First-principles data

Compound; Space group; Case; measured; Functional; Result
tetragonal HfTiCu; P4/mmm; -; -; r²SCAN; "length of lattice vector a 3.066 Å; lattice constant c 10.77 Å; calculated density 9.511 g/cm^3; nearest-neighbor distance averaged over all atoms 2.758 Å"
hafnium lead carbide MAX phase; -; biaxially strained by -1.5% in the (0001) plane; unstrained Hf2PbC (P63/mmc): a = 3.358 Å (powder); r²SCAN; "length of lattice vector a 3.320 Å; lattice constant c 14.74 Å; calculated density 13.60 g/cm^3; nearest-neighbor distance averaged over all atoms 2.483 Å; shortest bond length from C to its first coordination sphere 2.268 Å; longest C–X distance (X = first-shell neighbor) 2.268 Å"
AgCu2I4; P-42m; +2.4% biaxial strain in the (001) plane; -; r²SCAN; "length of lattice vector a 6.130 Å; lattice constant c 6.140 Å; calculated density 5.344 g/cm^3; nearest-neighbor distance averaged over all atoms 2.633 Å; shortest bond length from Ag to its first coordination sphere 2.795 Å; longest Ag–X distance (X = first-shell neighbor) 2.795 Å"
trigonal GaAlSeS; P3m1; biaxially strained by -2% in the (0001) plane; -; r²SCAN+D3(BJ); "length of lattice vector a 3.594 Å; lattice constant c 8.031 Å; calculated density 3.840 g/cm^3; nearest-neighbor distance averaged over all atoms 2.363 Å; shortest bond length from Se to its first coordination sphere 2.419 Å; longest Se–X distance (X = first-shell neighbor) 2.419 Å"